Simulation summary

## TiPt2Zn2 (C2/m), (001) surface, 13.3 Å film
hybrid DFT (HSE06) results
mean density of states in a window of roughly ±0.2 eV centred on EF: 0.284 states/eV per atom

## Nb2Sn2Te5SSe2 (Cm)
rVV10 results
mean density of states in a window of roughly ±0.4 eV centred on EF: 0.511 states/eV per atom
maximum phonon frequency at Γ (simulation cell): 347.7 1/cm

## RhTi₇ (Immm, orthorhombic)
hybrid DFT (HSE06) results
mean density of states in a window of roughly ±0.2 eV centred on EF: 0.824 states/eV per atom

## GaPd₂Ba (R3̄m, rhombohedral), (112̄0) surface plane, film 6.6 angstroms in thickness
DFT (r2SCAN) results
surface formation energy: 0.9 J m⁻²

## AlGaPt₂Sr (I4̄m2, tetragonal), (100) surface plane, film 6.3 angstroms in thickness
DFT-PBEsol results
surface formation energy: 1.2 J m⁻²

## CrNaSe₂ (R3m, rhombohedral), (112̄0) surface plane, film 3.7 angstroms in thickness
rMS-RPBEl results
maximum local spin moment: 3.168 Bohr magnetons

## Mg3SSe2 (Immm), (100) surface, 3.8 Å film
hybrid DFT (HSE06) results
surface formation energy: 0.6 J m⁻²

## beta-PtO₂ (Pnnm, orthorhombic), (100) surface plane, film 8.9 angstroms in thickness
HISS results
theoretical VBM–CBM gap: 1.0 eV
lab value: PtO2 (P-3m1): band gap 1.8 eV (nanostructure, quoted from Jin et al.)

## SbAsO₃, neutral As-on-Sb antisite in a sheet, supercell of 30 atoms
DFT-PBEsol results
remark: doubtful
EA: 2.1 eV

## Al₂ZnTe₄ (P4̄2m, tetragonal), Ga on the Al site, 1/8 substitution
vdW-DF2 results
energy of substitution: 0.7 eV

## Cd₂Rb₂SSe₂ (C2/m, monoclinic), (110) surface plane, film 4.1 angstroms in thickness
DFT-PBEsol results
ionization potential (IP): 4.4 eV

## PdB₁₁Si₄ (P1, triclinic), middle dopant pair
vdW-DF3-opt1 results
remark: doubtful: it includes the strain energy of another functional's geometry
pair interaction energy (negative = attractive): -2.508 eV